Computed values

Task: estimate the HSE03 result for the (0 1 0) RhPtGe₂ surface in Pmn2₁, No. 31 (16.6 Å thick layer).
Answer: density of states N(E) averaged over approximately EF ± 0.2 eV 0.345 states/eV per atom

Task: estimate the GGA-PBEsol result for the (112̄0) Mg₄PtSi₂ surface in R3̄m, No. 166 (4.4 Å thick layer).
Answer: surface energy 0.92 J/m²

Q: What does PBEsol+DMFT give for the (110) surface of TiFe2Al in Fm-3m (6.1 Å film)?
A: The computed band gap is 0.00 eV.

Task: estimate the GAM result for SrCa2Pt8Pd in C2/m.
Answer: density of states N(E) averaged over approximately EF ± 0.4 eV 0.628 states/eV per atom

Q: What does r²SCAN give for MgMn₂O₄ in Fddd, No. 70?
A: The a is 8.028 angstrom, the length of lattice vector b is 8.103 angstrom and the lattice parameter c is 9.343 angstrom.

Q: What does DFT-LDA give for a neutral Cu monovacancy (V_Cu) in BaCu₂GeS₄ in P3₁21, No. 152 (calculated in a cell of 24 atoms)?
A: The computed maximum bandgap in the neighbourhood of the Fermi energy is 1.521 eV and the computed HOMO-LUMO energy gap ΔEHL is 0.000 eV.
In the lab, undoped BaCu2GeS4 (P3121) shows a band gap of 2.47 eV (powder).

Q: What does HSE give for the (0 1 0) Cu₂ZnSiO₄ surface in C2/m, No. 12 (7.0 Å thick layer)?
A: The electron affinity is 3.20 eV.

Task: estimate the HSE result for a neutral Al monovacancy (V_Al) (12-fold site) in YRhAl₅ in P4/mmm, No. 123 (56-atom supercell, referenced to the pure elements) (remark: doubtful: it includes the strain energy of another functional's geometry).
Answer: ΔEf 2.28 eV

Q: What does r²SCAN give for the (1 0 0) Zr₂NbSi₂ surface in P4/mbm, No. 127 (10.3 Å thick layer)?
A: The surface energy is 2.62 J/m².

Q: What does r2SCAN+SOC give for neutral interstitial Sr (Srᵢ) in Sr₂In₂Al in C2/m, No. 12 (30-atom supercell, referenced to the pure elements) (remark: doubtful: it includes the strain energy of another functional's geometry)?
A: The ΔEf is 1.43 eV.

Q: What does r2SCAN+D3(BJ) give for a neutral S monovacancy (V_S) (next to 3 Sn) in TaSn₃S₄Se₄ in P2/m, No. 10 (24-atom supercell, referenced to the pure elements)?
A: The ΔEf is 2.20 eV.

Q: What does HSE give for I substituting for Te (site 1 of 2) in Cd7S2Se3Te2 in Cm (1 in 6)?
A: The computed maximum bandgap in the neighbourhood of the Fermi energy is 0.580 eV and the computed HOMO-LUMO energy gap ΔEHL is 0.000 eV.

Task: estimate the MACE-MPA-0 (machine-learned potential) result for O incorporated on the N sublattice (O_N) in In₄NP₃ in Pmm2, No. 25 (1 in every 4 substituted).
Answer: substitution energy E_sub -2.62 eV

Task: estimate the SG4 result for RuRhAl₂ in P4/mmm, No. 123.
Answer: cell volume per atom 13.1 A^3/atom

Task: estimate the r²SCAN result for Cu₂O in P4₃2₁2, No. 96.
Answer: cell volume per atom 12.8 A^3/atom
Experimentally, Cu2O (Pn-3m) has a volume of 12.96 Å³/atom (diffraction).

Q: What does SevenNet-l3i5 (machine-learned potential) give for V2W in C2/m?
A: The compression modulus is 266 GPa.

Task: estimate the GGA-PBEsol result for SrMgZnAuGa₂ in C2/m, No. 12.
Answer: cell volume per atom 20.7 A^3/atom

Q: What does GGA-PBEsol give for the (1 0 0) V₃W₃Mo₂ surface in Immm, No. 71 (4.6 Å thick layer)?
A: The computed band gap is 0.00 eV.

Q: What does MS0 give for BaSrCa₂Sb₂O in I4mm, No. 107 (remark: doubtful: it includes the strain energy of another functional's geometry)?
A: The formation enthalpy is -1.74 eV atom⁻¹.

Task: estimate the TPSS result for a neutral Zr monovacancy (V_Zr) in Zr₂AgZn₆ in P6/mmm, No. 191 (calculated in a cell of 27 atoms).
Answer: density of states N(E) averaged over approximately EF ± 0.4 eV 0.548 states/eV per atom

Task: estimate the r²SCAN result for NbV5CoRh in Pmm2.
Answer: theoretical density 7.820 g/cm3, mean nearest-neighbour (NN) spacing 2.418 angstrom, a 4.741 angstrom, length of lattice vector b 4.766 angstrom, lattice parameter c 4.788 angstrom and avg. distance from Nb to its 14 NNs 2.780 angstrom

Q: What does BEEF-vdW give for P incorporated on the S sublattice (P_S) (next to 2 Be) in BeHgZnS₃ in Imm2, No. 44 (1 in every 15 substituted)?
A: The total spin magnetic moment of the cell is 0.999 Bohr magnetons and the largest local spin magnetic moment μ_spin is 0.200 Bohr magnetons.

Task: estimate the r²SCAN result for Co3RhSb8 in P1.
Answer: density of states N(E) averaged over approximately EF ± 0.4 eV 0.212 states/eV per atom and enthalpy of mixing ΔH_mix from the P21/c end members RhSb₂ and CoSb₂ 6.833 meV atom⁻¹

Q: What does r²SCAN give for Zr incorporated on the Fe sublattice (Zr_Fe) in CuAl2-type FeGe₂ (1 in every 8 substituted)?
A: The density of states N(E) averaged over approximately EF ± 0.4 eV is 0.390 states/eV per atom, the spin polarization around the Fermi energy is -9.11 % and the largest local spin magnetic moment μ_spin is 2.261 Bohr magnetons.